{"formula": "Li3 S6 U1 Y2", "sg": "C2/m", "xc": "r²SCAN shifted to the HSE06 gap", "refractive index at 589 nm (at 16° from b)": 2.08, "refractive index at 589 nm (at 16° from a)": 2.22, "refractive index at 589 nm (nearly perpendicular to the ab plane)": 2.30}
{"formula": "SbF4", "sg": "P21/c", "xc": "r²SCAN+rVV10 shifted to the HSE06 gap", "refractive index at 589 nm (nearly perpendicular to the bc plane)": 1.56, "refractive index at 589 nm (along b)": 1.60, "refractive index at 589 nm (at 3° from c)": 1.61}
{"formula": "Cl3 Cs1", "sg": "Pnma", "xc": "r²SCAN+rVV10 shifted to the HSE06 gap", "refractive index at 589 nm (along a)": 2.14, "refractive index at 589 nm (along b)": 1.59, "refractive index at 589 nm (along c)": 2.13}
{"formula": "Bi4 Cl2 I2 O16 Te2", "sg": "Cc", "xc": "r²SCAN shifted to the HSE06 gap", "refractive index at 589 nm (at 26° from c)": 2.13, "refractive index at 589 nm (at 12° from a)": 2.19, "refractive index at 589 nm (along b)": 2.20}
{"formula": "Ag1 Sc1 Sr1 Te3", "sg": "Pnma", "xc": "r²SCAN+rVV10 shifted to the HSE06 gap", "refractive index at 589 nm (along a)": 3.49, "refractive index at 589 nm (along b)": 3.51, "refractive index at 589 nm (along c)": 3.74}
{"formula": "F7 Na2 Tc1", "sg": "C2/c", "xc": "r²SCAN shifted to the HSE06 gap", "refractive index at 589 nm (at 9° from c)": 1.57, "refractive index at 589 nm (along b)": 1.60, "refractive index at 589 nm (nearly perpendicular to the bc plane)": 1.61}
{"formula": "Ir1 Li8 O6", "sg": "R-3", "xc": "r²SCAN shifted to the HSE06 gap", "refractive index at 589 nm (across c)": 1.93, "refractive index at 589 nm (along c)": 1.59}
{"formula": "YInBr4", "sg": "C2/m", "xc": "r²SCAN+rVV10 shifted to the HSE06 gap", "refractive index at 589 nm (nearly perpendicular to the bc plane)": 2.02, "refractive index at 589 nm (along b)": 2.09, "refractive index at 589 nm (at 3° from c)": 2.22}
{"formula": "Cu1 O8 Tc2 Tl1", "sg": "C2/m", "xc": "r²SCAN shifted to the HSE06 gap", "refractive index at 589 nm (at 24° from c)": 2.84, "refractive index at 589 nm (at 16° from a)": 3.51, "refractive index at 589 nm (along b)": 3.82}
{"formula": "Cl8 Cs3 Pb1 Tl3", "sg": "R-3m", "xc": "r²SCAN+rVV10 shifted to the HSE06 gap", "refractive index at 589 nm (across c)": 1.83, "refractive index at 589 nm (along c)": 1.82}
{"formula": "titanium niobium oxide (TiNb2O7)", "sg": "Cm", "xc": "r²SCAN shifted to the HSE06 gap", "refractive index at 589 nm (at 7° from c)": 2.25, "refractive index at 589 nm (along b)": 2.27, "refractive index at 589 nm (nearly perpendicular to the bc plane)": 2.29, "expt.": "TiNb2O7 (alloy, C2/m): refractive index = 2.37 (at 589 nm, spectroscopic ellipsometry)"}
{"formula": "KNd(SO4)2·H2O", "sg": "P21/c", "xc": "r²SCAN shifted to the HSE06 gap", "refractive index at 589 nm (along b)": 1.59, "refractive index at 589 nm (at 50° from c)": 1.61, "refractive index at 589 nm (at 22° from a)": 1.63, "expt.": "refractive index = 1.606 (single crystal, at 488 nm, greatest principal value, 298 K)"}